DFT results

L12 NbRh3 | MS2 | formation energy: -0.6 eV/atom
OsSe2 (osmium diselenide) (Pa-3) | LAK | formation energy: -0.2 eV/atom; vs expt.: formation enthalpy = -136 kJ/mol, or -0.4698 eV/atom (powder, 298 K, torsion effusion decomposition pressures)
tetragonal pentamolybdenum trisilicide | HSE06 hybrid DFT | formation energy: -0.4 eV/atom; vs expt.: formation enthalpy = -66 kcal/mol (298 K)
B20 RuGe | r2SCAN+rVV10 | formation energy: -0.3 eV/atom
Y3Ga5O12 (Ia-3d) | vdW-DF3-opt2 | formation energy: -2.7 eV/atom
monoclinic lanthanum phosphate | revPBE | formation energy: -2.9 eV/atom; vs expt.: formation enthalpy = -1994 kJ/mol (powder, 298 K, oxide melt solution calorimetry)
NH4Cl (ammonium chloride) (P-43m) | PBE+D3 | formation energy: -0.7 eV/atom; vs expt.: NH4Cl (sal ammoniac, Pm-3m): formation enthalpy = -75.15 kcal/mol
Cs2MgSn3Se8 (P212121) | r2SCAN+rVV10, corrected for spin-orbit coupling | formation energy: -0.9 eV/atom
NaInO2 (R-3m) | DFT (PBE) | formation energy: -1.6 eV/atom
sillenite bismuth silicon oxide | r2SCAN, corrected for spin-orbit coupling | formation energy: -1.3 eV/atom
neodymium aluminate perovskite (R-3c) | HSEsol | formation energy: -3.5 eV/atom; vs expt.: formation enthalpy = -1794.1 kJ/mol (perovskite, 298 K)
IrS2 (iridium disulfide) (Pnma) | HSE06+D3 | formation energy: -0.6 eV/atom; vs expt.: formation enthalpy = -138 kJ/mol